Simulation summary

At the HSE06 level, Cs2BaCd2Se4 in C2/m, #12 shows a calculated electronic band gap of 2.38 eV.
According to PET-MAD-S 1.6 (machine-learned potential), Ba2Cd2Au4ZnAg in C222, #21 (remark: without LO-TO splitting) has an ω_max(Γ) of 138 cm⁻¹.
At the HSE06 level, BaMnSnSb in Cmcm shows a net spin moment of 1.14 μ_B/atom.
According to DD-r2SCANH, MgCd5Te6 in C222, #21 (under +3% shear between [010] and [001]) has a calculated electronic band gap of 2.08 eV.
According to PET-OMAD-S (machine-learned potential), Ba3MgGe2 in Pn-3m has a V/N of 37.4 Å³/atom.
At the r2SCAN level, Na2LaO6I in R-3 shows a total (electronic + ionic) dielectric constant of 15.2.
According to HSE06, MgCdPt2O6 in R3, #146 has a calculated electronic band gap of 2.43 eV.
At the r2SCAN+rVV10 level, Sb4AlNAs4 in I-4, #82 (remark: doubtful: it includes the strain energy of another functional's geometry) shows an E_f of 0.19 eV atom⁻¹.
According to r2SCAN, delafossite silver aluminate in R-3m, #166 (biaxial ε∥ = -1.5%, (10-10) plane) has an E_strained − E_unstrained of 7.481 meV/atom and a mean biaxial stress (tension positive) of -7.202 GPa.
At the PET-OMAD-S (machine-learned potential) level, BaIn4Bi2 in C2/m, #12 (remark: doubtful: it relaxed to a cell whose proportions differ from the given one's by over 8%) shows a V/N of 30.4 Å³/atom.
At the PBEsol level, Mg4CdS5 in R3m, #160 shows a total (electronic + ionic) dielectric constant of 7.2.
According to MACE-MPA-0+D3(BJ) (machine-learned potential), CaN2Cl2 in C2/m, #12 (biaxial ε∥ = +0.8%, (001) plane) has an E_strained − E_unstrained of 0.243 meV/atom and a mean biaxial stress (tension positive) of 0.179 GPa.
At the LDA level, Sn2AsI in R-3m, #166 (remark: doubtful: it includes the strain energy of another functional's geometry) shows an E_f of -0.30 eV atom⁻¹.
At the r2SCAN level, M'-YTaO4 in P2/c (+2% biaxial strain in the (100) plane) shows a V/N of 12.6 Å³/atom. In experiments on unstrained YTaO4 (P2/c), the volume is 12.21 Å³/atom (diffraction).
At the PET-OMAD-S (machine-learned potential) level, Ga2AlN2P in P3m1, #156 shows a GH of 63.86 GPa, a Young's modulus (Voigt–Reuss–Hill average) of 165.2 GPa, a single-crystal elastic constant C11 of 217.9 GPa, a single-crystal elastic constant C12 of 97.34 GPa, a single-crystal elastic constant C13 of 69.97 GPa and a single-crystal elastic constant C33 of 292.7 GPa.
According to LDA, PbB2ZrSO5 in P1, #1 has a harmonic average of the effective mass of holes over crystal directions of 1.117 m_e and a mixing enthalpy with respect to R-3 PbB2ZrO6 and R-3 PbB2ZrS6 of 3.313 meV/atom.